{"compound": "Ni2V8O15", "space_group": "C2/c, no. 15", "method": "r2SCAN+U", "magnetic moment [μB per atom]": 0.40}
{"compound": "FeCo4Ni7", "space_group": "P-1, no. 2", "method": "r²SCAN", "magnetic moment [μB per atom]": 1.28}
{"compound": "RuPSe", "space_group": "P21/c, no. 14", "method": "r²SCAN", "magnetic moment [μB per atom]": 0.00}
{"compound": "Cs3AuPb4", "space_group": "Pmmn, no. 59", "method": "r²SCAN", "magnetic moment [μB per atom]": 0.00}
{"compound": "ZnInAlS4", "space_group": "I-4", "method": "r²SCAN", "magnetic moment [μB per atom]": 0.00}
{"compound": "Hf3AlC", "space_group": "Cmcm, no. 63", "method": "r²SCAN", "magnetic moment [μB per atom]": 0.00}
{"compound": "SrLa2O4", "space_group": "Fd-3m", "method": "HSE", "magnetic moment [μB per atom]": 0.00}
{"compound": "LaSi", "space_group": "Cmcm, no. 63", "method": "r²SCAN", "remark": "the magnetic order is undecided", "magnetic moment [μB per atom]": 0.07}
{"compound": "inverse Heusler Fe2CoSi", "space_group": "F-43m", "observed": "saturation moment per atom 1.3 μB (polycrystal, 1.8 K, SQUID magnetometry)", "method": "r²SCAN", "magnetic moment [μB per atom]": 1.31}
{"compound": "AlAs", "method": "r²SCAN", "magnetic moment [μB per atom]": 0.00}
{"compound": "ordered ZnTe0.2Se0.8", "space_group": "P3m1, no. 156", "method": "r2SCAN+rVV10", "magnetic moment [μB per atom]": 0.00}
{"compound": "double perovskite LiLa2MoO6", "method": "HSE", "magnetic moment [μB per atom]": 0.10}
{"compound": "CsLi2Bi", "space_group": "Pmmn, no. 59", "method": "r2SCAN+rVV10", "magnetic moment [μB per atom]": 0.00}
{"compound": "NdRhIn2", "space_group": "Cmcm, no. 63", "method": "r²SCAN", "remark": "4f moments left out", "magnetic moment [μB per atom]": 0.00}
{"compound": "Ni3AlO6", "space_group": "P-3m1", "method": "r²SCAN", "remark": "the magnetic order is undecided", "magnetic moment [μB per atom]": 0.30}
{"compound": "Cr2F5", "space_group": "C2/c, no. 15", "method": "r²SCAN", "magnetic moment [μB per atom]": 0.00}
{"compound": "Cr2Rh2C", "space_group": "R-3m", "method": "r²SCAN", "magnetic moment [μB per atom]": 0.00}
{"compound": "LiLaAlGe2", "space_group": "I-4m2", "method": "r²SCAN", "magnetic moment [μB per atom]": 0.00}
{"compound": "orthorhombic BeSiN2", "space_group": "Pna21", "method": "HSE", "magnetic moment [μB per atom]": 0.00}
{"compound": "Zr2V2C3", "space_group": "C2/m, no. 12", "method": "r²SCAN", "magnetic moment [μB per atom]": 0.00}
{"compound": "Ac2Ge2Te", "space_group": "Cmmm, no. 65", "method": "r2SCAN+rVV10", "magnetic moment [μB per atom]": 0.00}
{"compound": "C14 TiZn2", "method": "revTPSS", "magnetic moment [μB per atom]": 0.38}
{"compound": "P2Se5", "space_group": "Fdd2", "method": "r2SCAN+rVV10", "magnetic moment [μB per atom]": 0.00}
{"compound": "AlSbO3", "space_group": "R-3", "method": "r2SCAN+rVV10", "magnetic moment [μB per atom]": 0.00}
{"compound": "SrO3", "space_group": "Aea2", "method": "r²SCAN", "magnetic moment [μB per atom]": 0.00}
{"compound": "LaThSi3", "space_group": "Cmcm, no. 63", "method": "r²SCAN", "magnetic moment [μB per atom]": 0.00}
{"compound": "Ca2PF", "space_group": "P2/m, no. 10", "method": "r²SCAN", "magnetic moment [μB per atom]": 0.00}
{"compound": "MnNi3Ge2", "space_group": "P63/mmc, no. 194", "method": "r²SCAN", "magnetic moment [μB per atom]": 0.00}
{"compound": "ErMn2Ge2", "space_group": "I4/mmm", "method": "r²SCAN", "remark": "4f moments left out", "magnetic moment [μB per atom]": 0.00}
{"compound": "Li2PbGeS4", "space_group": "I-42m, no. 121", "method": "r²SCAN", "magnetic moment [μB per atom]": 0.00}
{"compound": "perovskite SmCrO3", "method": "r2SCAN+U", "remark": "4f moments left out", "magnetic moment [μB per atom]": 0.00}
{"compound": "C2SF6", "space_group": "P21/m, no. 11", "method": "r2SCAN+rVV10", "magnetic moment [μB per atom]": 0.00}